DFT results

GeSi7C8 (Pm) by GGA-PBEsol → ΔE_f -0.19 eV/atom
Tb2NiCd8 intermetallic (P4/mmm) by GGA-PBE → ΔE_f -0.18 eV/atom
HfZrN2 (hafnium zirconium nitride) (P4mm) by GGA-PBEsol → ΔE_f -1.97 eV/atom
PdAs2S6 (C2/m) by DFT-LDA → ΔE_f -0.22 eV/atom
galena (PbS), input structure: Pmmn, No. 59 by DFT-LDA → ΔE_f -0.62 eV/atom; vs experiment: formation enthalpy = -98.3 kJ/mol (rocksalt, 300 K)
Cs2SiF6 (Fm-3m) by PET-MAD-S 1.6+D3(BJ) (machine-learned potential) → ΔE_f -3.48 eV/atom; vs experiment: formation enthalpy = -2801 kJ/mol, or -3.226 eV/atom (298 K)
KAgBr2 (P-3m1) by GGA-PBE → ΔE_f -1.07 eV/atom
MgO (magnesium oxide) (R-3m) by GGA-PBE → ΔE_f -2.67 eV/atom; vs experiment: MgO (NaCl type, Fm-3m): formation enthalpy = -601.7 kJ/mol (298 K)
Cs3CoZn2F9 (cesium cobalt zinc fluoride) (P6_3/mmc) by PBE+U → ΔE_f -2.73 eV/atom
B2 CuTi by GGA-PBE (remark: doubtful: it includes the strain energy of another functional's geometry) → ΔE_f -0.03 eV/atom; vs experiment: CuTi (P4/nmm): formation enthalpy = -22.2 kJ/mol (powder, calorimetry)
RbKS3 (rubidium potassium sulfide) (Cmc2_1) by GGA-PBEsol → ΔE_f -0.84 eV/atom
Co2Ti2GeSi (Pmn2_1) by GGA-PBE → ΔE_f -0.71 eV/atom
YSc3InN5 (Cm) by GGA-PBE (remark: doubtful: it includes the strain energy of another functional's geometry) → ΔE_f -1.39 eV/atom
tetragonal perovskite ZrSrO3 by r2SCAN+rVV10 (remark: doubtful: it includes the strain energy of another functional's geometry) → ΔE_f -3.69 eV/atom; vs experiment: ZrSrO3 (Pnma): formation enthalpy = -422.6 kcal/mol (298 K)
Sc2FeAlO6 (scandium iron aluminum oxide) (C2/m) by GGA-PBE (remark: doubtful: it includes the strain energy of another functional's geometry) → ΔE_f -2.40 eV/atom
LiPt intermetallic (P2_13) by PET-MAD-S 1.6 (machine-learned potential) → ΔE_f -0.41 eV/atom
CoPt2Ni intermetallic (P3m1) by DFT-LDA (remark: doubtful: it includes the strain energy of another functional's geometry) → ΔE_f 0.05 eV/atom
MgSnN2 (magnesium tin nitride) (R3m) by DFT-LDA → ΔE_f -0.47 eV/atom
La2Se2HI (Pmm2) by MACE-MPA-0+D3(BJ) (machine-learned potential) → ΔE_f -1.68 eV/atom
TiSiN2O (Cm) by GGA-PBE → ΔE_f -1.70 eV/atom
cubic PbTiO3 (Pm-3m) by GGA-PBEsol → ΔE_f -2.40 eV/atom; vs experiment: PbTiO3 (P4mm): formation enthalpy = -1194 kJ/mol (298 K, Kubaschewski's thermochemical tables)
ZrSi5N8 (Pm) by GGA-PBE → ΔE_f -0.99 eV/atom
TaMoS2Se2 (P-6m2) by PBE+D3(BJ) → ΔE_f -0.86 eV/atom
Cu2Cs2Cl3I3 (Cm) by LAK (remark: doubtful: it includes the strain energy of another functional's geometry) → ΔE_f -1.22 eV/atom
PbSnSbCl (Amm2) by PET-OMAD-S (machine-learned potential) → ΔE_f -0.24 eV/atom
CdZn4O5 (cadmium zinc oxide) (R3m) by r²SCAN (remark: doubtful: it includes the strain energy of another functional's geometry) → ΔE_f -1.52 eV/atom
CoFe2Ni intermetallic (Cmmm) by PET-OMat-S (machine-learned potential) → ΔE_f 0.00 eV/atom
CuCdZnO3 (copper cadmium zinc oxide) (P3m1) by GGA-PBEsol → ΔE_f -0.93 eV/atom
Pb2BiAsO6 (P4/mmm) by GGA-PBE → ΔE_f -0.87 eV/atom
FePtNi6 intermetallic (Pmm2) by MACE-MPA-0 (machine-learned potential) → ΔE_f -0.05 eV/atom
HfTiMo2Si8 (Pm) by SevenNet-l3i5 (machine-learned potential) → ΔE_f -0.49 eV/atom
K5SeCl3 (P-62m) by DFT-LDA → ΔE_f -1.55 eV/atom